| formula | symmetry | system | functional | remark | result | experiment |
|---|---|---|---|---|---|---|
| rhombohedral Ga7NSb6 | R3m | - | PET-OMat-S (machine-learned potential) | - | lowest zone-center optical phonon frequency (negative if imaginary) -91.94 cm⁻¹ | - |
| hexagonal TiVInC | P-6m2 | - | PBEsol | - | density of states N(E) averaged over approximately EF ± 0.2 eV 0.646 states/eV per atom; Hill-averaged shear modulus GH 96.22 GPa; Hill Young's modulus EH 235.5 GPa; elastic stiffness constant C11 257.7 GPa; elastic stiffness constant C12 52.14 GPa; elastic stiffness constant C13 100.7 GPa | - |
| LiCuSe | F-43m | - | PBEsol | - | electron band mass 0.08 m0 | - |
| Hf2IrAl3 | R-3m | - | LDA (VWN) | - | density of states N(E) averaged over approximately EF ± 0.2 eV 0.653 states/eV per atom | - |
| tetragonal Sr2CaSbCl3 | P4/mmm | - | PBEsol+D3 | - | θD from the mean sound velocity 256.3 K | - |
| orthorhombic TiW2C2 | Immm | - | LDA | - | density of states N(E) averaged over approximately EF ± 0.2 eV 0.405 states/eV per atom | - |
| CaTi2O4-type magnesium aluminate | - | +2.25% uniaxial strain along [100] | rigid-ion Morse (force field) | - | cell volume per atom 8.6 Å³ per atom | unstrained MgAl2O4 (Fd-3m): volume 9.45 Å³/atom (diffraction) |
| trigonal HfWSSe3 | P3m1 | - | r²SCAN+rVV10 | - | density of states N(E) averaged over approximately EF ± 0.2 eV 0.200 states/eV per atom | - |
| orthorhombic W3Zn2CdIn6 | Fmmm | on the lattice of W3Zn2CdAl6 | HSE06 | - | calculated Eg 0.00 eV | - |
| hexagonal Ba4CuAu3 | P-6m2 | - | r²SCAN+SOC | - | cell volume per atom 40.0 Å³ per atom | - |
| BaCaSiS4 | P21/m | - | AM05 | - | harmonic average of the effective mass of holes over crystal directions 0.962 m0 | - |
| trigonal HfNb2Ru3N6 | P312 | - | PBEsol | without LO-TO splitting | ω_max(Γ) 634 cm⁻¹ | - |
| rhombohedral SrZnC2O6 | R-3 | +1.5% biaxial strain in the (10-10) plane | r²SCAN | - | calculated Eg 4.64 eV | - |
| orthorhombic Hf2TaN | Cmmm | on the lattice of Hf2ZrN | r²SCAN | doubtful | average band velocity magnitude at EF 3.926 10⁵ m/s | - |
| antiperovskite tetracobalt nitride | - | - | r²SCAN | - | lowest zone-center optical phonon frequency (negative if imaginary) 139.4 cm⁻¹ | - |
| tetragonal TaRh2Al3 | P4mm | - | r²SCAN | - | formation energy per atom -0.73 eV atom⁻¹ | - |
| tetragonal HfCo2Cu | P4/mmm | - | MACE-MPA-0 (machine-learned potential) | - | Hill-averaged shear modulus GH 83.97 GPa; Hill Young's modulus EH 218.1 GPa; elastic stiffness constant C11 253.2 GPa; elastic stiffness constant C12 113.9 GPa; elastic stiffness constant C13 156.7 GPa; elastic stiffness constant C33 282.4 GPa | - |
| rhombohedral ordered Cd0.5Zn1.5PbO4 | R-3m | - | HSE06 | - | calculated Eg 0.70 eV | - |
| TlPF6 | R-3m | - | LDA | without LO-TO splitting | ω_max(Γ) 795 cm⁻¹ | - |
| hexagonal TaNiAs | P63/mmc | - | HSE12s | - | lowest zone-center optical phonon frequency (negative if imaginary) 94.12 cm⁻¹ | - |
| GaAlSe3 | R3c | - | PBEsol | doubtful: the gap is so narrow that the bands may be inverted | electron band mass 0.05 m0 | - |
| orthorhombic Cs2VI3F | Immm | +1% uniaxial strain along [010] | LDA | - | net magnetic moment μ 0.43 μB/atom | - |
| tetragonal ordered In0.8Ga0.2P0.8As0.2 | I-4m2 | at 1 GPa | LDA | - | cell volume per atom 24.0 Å³ per atom | - |
| orthorhombic BeHg3S2Se2 | Fmm2 | +2% biaxial strain in the (001) plane | SevenNet-0+D3(BJ) (machine-learned potential) | - | lowest zone-center optical phonon frequency (negative if imaginary) 23.40 cm⁻¹ | - |
| orthorhombic K2PtSe2 | Immm | +1.5% shear strain between [100] and [010] | r²SCAN | - | calculated direct gap Eg,dir 1.824 eV | - |
| YPdP | P63/mmc | +3% biaxial strain in the (0001) plane, other dimensions held | HSE06 | - | E(ε) − E(0) 34.99 meV/atom; direction-averaged in-plane stress σip (positive for tension) 9.259 GPa | - |
| tetragonal FePt2Pd | P4/mmm | - | HSE06 | not the ground state | net magnetic moment μ 1.08 μB/atom | - |
| orthorhombic TaNi2B4 | Immm | - | r²SCAN | - | formation energy per atom -0.45 eV atom⁻¹ | - |
| Ca2PdO4 | Cmmm | - | LDA | - | electron band mass 1.23 m0 | - |
| molybdenum | - | +3% uniaxial strain along [001], other dimensions held | PBEsol | - | room-temperature resistivity 6.1 uOhm cm | unstrained Mo (Im-3m): resistivity 5.2 μΩ cm (293 K) |
| trigonal LaIrBiO6 | P312 | - | OFR2 | - | density of states N(E) averaged over approximately EF ± 0.2 eV 0.471 states/eV per atom; spin polarization around the Fermi energy -62.43 %; maximum site-projected spin moment 0.590 μB | - |
| monoclinic ordered CdSe0.25S0.5Te0.25 | Pm | - | TM | - | formation energy per atom -0.50 eV atom⁻¹ | - |